[GGA-PBEsol] Y5ScP2As3Sb (#8): V/N = 23.3 Å^3/atom
[PET-OMat-S (machine-learned potential)] CoGe (cobalt monogermanide) (#166): V/N = 12.5 Å^3/atom
[r2SCAN+D3(BJ)-ATM] RbSr2TaO5 (#71): V/N = 16.0 Å^3/atom
[HSE] RbK3Na2Li2Te4 (#42): V/N = 33.5 Å^3/atom
[GGA-PBEsol] Zr3Pd4Sb2As2 (I-42m): V/N = 21.1 Å^3/atom
[SevenNet-l3i5+D3(BJ) (machine-learned potential)] ZnHg4S2Se3 (F222): V/N = 26.6 Å^3/atom
[GGA-PBEsol] Sn2Ge5Si (#1): V/N = 25.3 Å^3/atom
[SevenNet-l3i5 (machine-learned potential)] Hf2CuGa (#225): V/N = 17.7 Å^3/atom
[r²SCAN] Bi2InS4I (#12): V/N = 27.7 Å^3/atom
[HISS] Mn3Re3Cd2Ge4 (#65): V/N = 18.0 Å^3/atom
[PET-OMAD-S (machine-learned potential)] HfPdCuIn (#216): V/N = 16.6 Å^3/atom
[PET-OMAD-S+D3(BJ) (machine-learned potential)] AlCl3 (R-3): V/N = 21.1 Å^3/atom; vs experiment: AlCl3 (C2/m): volume = 22.09 Å³/atom (diffraction)
[PET-MAD-S 1.6+D3(BJ) (machine-learned potential)] MgSnAt4 (#12): V/N = 40.8 Å^3/atom
[PET-OMAD-S (machine-learned potential)] Y2Sc4InGaC2 (#139): V/N = 19.5 Å^3/atom
[r²SCAN] NiPt3Si4Ge4 (#123): V/N = 16.3 Å^3/atom
[r²SCAN] YNiAl3 (#62): V/N = 17.3 Å^3/atom
[PET-OMat-S (machine-learned potential)] WRhPt (#107): V/N = 15.2 Å^3/atom
[r²SCAN] BaCuAs (#109): V/N = 24.9 Å^3/atom
[GGA-PBEsol] Rh7Pt2 (#162): V/N = 13.9 Å^3/atom
[PET-MAD-S 1.6 (machine-learned potential)] Ag4Sn2Se5 (#166): V/N = 25.4 Å^3/atom
[rev-vdW-DF2] Sb2Te5 (#12) (remark: doubtful): V/N = 35.3 Å^3/atom
[vdW-DF-C09] LiCrBr4 (#10): V/N = 23.4 Å^3/atom
[GGA-PBEsol] Pd5Au2Sb (#139): V/N = 15.7 Å^3/atom
[GGA-PBEsol] Rh2Co3 (#139): V/N = 11.8 Å^3/atom